Simulation summary

We ran r2SCAN on CN3Nb4 [#65] and found that its V/N is 11.2 Å³ per atom. When CoAgAl [P3m1] is calculated with PBE, the cell length a is 2.805 Å, the unit-cell parameter c is 6.392 Å, the crystallographic density Dx is 7.387 g/cm3, the average nearest-neighbor distance is 2.548 Å, the smallest first-neighbour distance of silver is 2.772 Å and the first-shell Ag bond distance (max.) is 2.832 Å. When BInN2 [#156] (on the lattice of GaBN2) is calculated with WC, the reciprocal of the direction-averaged inverse hole effective mass is 0.615 m₀. Experiment gives unstrained GaN (P63mc) a volume of 11.52 Å³/atom (diffraction). When wurtzite GaN (+1% biaxial strain in the (0001) plane) is calculated with r2SCAN, the V/N is 11.5 Å³ per atom. When a 2D sheet of SSe3W2 is calculated with r2SCAN (remark: doubtful), the valence band maximum below the vacuum level is 5.30 eV. When Ge4S3Se5 [C2] (-2% biaxial strain in the (001) plane) is calculated with SevenNet-l3i5 (machine-learned potential), the V/N is 27.0 Å³ per atom. We ran r2SCAN on As4CMoW4 [#156] and found that its cell length a is 3.230 Å, its unit-cell parameter c is 16.52 Å, its crystallographic density Dx is 12.71 g/cm3, its average nearest-neighbor distance is 2.462 Å, its smallest first-neighbour distance of arsenic is 2.528 Å and its first-shell As bond distance (max.) is 2.560 Å. When Mo4S7Se [#156] (at 1 GPa) is calculated with PBE+D3(BJ), the reciprocal of the direction-averaged inverse hole effective mass is 0.868 m₀. When intermetallic Pt2Ga3 [#164] is calculated with PBE (remark: without LO-TO splitting), the highest Γ-point phonon frequency is 209 cm⁻¹. When a 2D sheet of Cl2PSbSn2 (on the lattice of Sn2AsPCl2) is calculated with PBEsol+D3(BJ) (remark: doubtful), the valence band maximum below the vacuum level is 4.79 eV. We ran PBEsol on rubidium lithium copper oxide (RbLi2CuO2) [#107] (on the lattice of KLi2CuO2) and found that its average nearest-neighbor distance is 2.023 Å and its Rb-site bond length averaged over the 13 nearest neighbours is 2.861 Å. When Sr2HfSnO6 [Fm-3m] is calculated with PBEsol, the ΔEf is -2.85 eV atom⁻¹. When tantalum vanadium oxide (TaVO5) [#11] (+3.6% biaxial strain in the (001) plane) is calculated with HSE06, the calculated minimum vertical band gap is 3.490 eV. We ran PBEsol on lead yttrium zirconium oxide (PbY2ZrO6) [#155] and found that its ΔEf is -2.87 eV atom⁻¹. When a 2D sheet of BrIn2P (+1.2% biaxial strain in its plane) is calculated with HSE06@PBE, the calculated minimum vertical band gap is 1.362 eV. As measured, unstrained ZnSnO3 (R-3) has a band gap of 3.7 eV (powder, optical absorption). When zinc tin oxide (ZnSnO3) [#155] (+2.4% biaxial strain in the (0001) plane, other dimensions held) is calculated with PBE, the calculated energy band gap is 0.77 eV.